Computed values

According to HSE06, Mg₃SbBr₃ in Pm3̄m, no. 221 has a calculated band-gap energy of 1.69 eV. According to r2SCAN+rVV10, Rb₂PdSe₆ in P4₂/m, no. 84 has a calculated density of 4.76 g/cm^3, an energy relative to the most stable decomposition products of 38 meV atom⁻¹ and an energy of cohesion of 3.09 eV/atom. According to r2SCAN+rVV10, InOI in Pmmn, no. 59 has a V/N of 24.1 Å³ per atom. According to r²SCAN, ReAl in P4/nmm, no. 129 (no spin) has a V/N of 14.1 Å³ per atom. At the r²SCAN level, LuPt₃B in P4mm, no. 99 shows a magnetic moment of 0.00 μ_B/atom. According to r²SCAN, CaLa₂TiO₆ in P2₁/c, no. 14 has an ε_elec from r2SCAN of 4.70. In experiments on Rh2CoSn (I4/mmm), the saturation moment per atom is 0.61 μB. At the r²SCAN level, Rh2CoSn in I4/mmm shows a largest atomic magnetic moment of 2.13 μB, a saturation magnetisation μ_0M_s of 0.55 T, a spin polarization ratio at the Fermi energy (absolute value) of 21 % and an energy of the lowest non-ferromagnetic order relative to the ferromagnetic state of 65.4 meV per magnetic atom. At the GGA-PBE level, BiCuO2 in P21/m shows a magnetic moment of 0.00 μ_B/atom. According to r2SCAN+U, MnInCl₃ in Pm3̄m, no. 221 has a calculated density of 3.61 g/cm^3 and an energy relative to the most stable decomposition products of 26 meV atom⁻¹. At the r2SCAN+rVV10 level, TlAg2CuTe2 in P-1 shows a ΔHf of -0.14 eV/atom. According to r²SCAN, ordered Be₃As₁.₅P₀.₅ in P4₂/nmc, no. 137 has a calculated density of 3.57 g/cm^3, an energy relative to the most stable decomposition products of 4 meV atom⁻¹ and an energy of cohesion of 3.69 eV/atom. At the PBE disordered spins, mean field level, Mn₂BiSb in P6̄m2, no. 187 (transition: Curie) shows a MFA Curie temperature from disordered spin configurations of 912 K.